compound  symmetry  system  functional  remark  E_vac − E_CBM [eV]  expt.
rhombohedral Al2O3 (aluminum oxide)  R3m  (11-20) face, 7.5 Å film  DFT-LDA  -  3.67  Al2O3 (amorphous): electron affinity = 3 eV
1T-PtSe2  -  sheet, 1 layer  r2SCAN meta-GGA  -  4.40  -
tetragonal GeO2  -  (110) face, 9.4 Å film  r²SCAN+D3(BJ)-ATM  -  5.91  -
monoclinic Sb4Se3Te3  Cm  sheet, 1 layer  r²SCAN+rVV10  doubtful  4.62  -
CdSe (cadmium selenide)  -  (110) film, about 9 Å thick, with Te for the outermost Se  r2SCAN meta-GGA  -  3.89  -
monoclinic InSe  C2/m  sheet, 1 layer  r²SCAN+D4  -  3.59  InSe (layered, R3m): electron affinity = 4.45 eV (few layers)
trigonal PbSiGe2  P3m1  (11-20) face, 4.2 Å film  DFT (PBEsol)  -  4.48  -
hexagonal KCaCO3F  P-6m2  (11-20) face, 12.9 Å film  vdW-DF-cx  -  1.34  -
trigonal HgZnSeTe  P3m1  (11-20) face, 8.5 Å film  DFT-LDA  -  3.95  -
TiO2-II  Pbcn  (010) surface, 11.2 Å film  SCAN  -  4.51  TiO2 (phase not stated): electron affinity = 4.2 eV (approximate, solar cell photoanode)
β-InGaO3  -  (100) face, 19.4 Å film  DFT (PBE)  -  5.11  -
GaS  P63mc  sheet, 1 layer  PBE+D3  -  3.75  -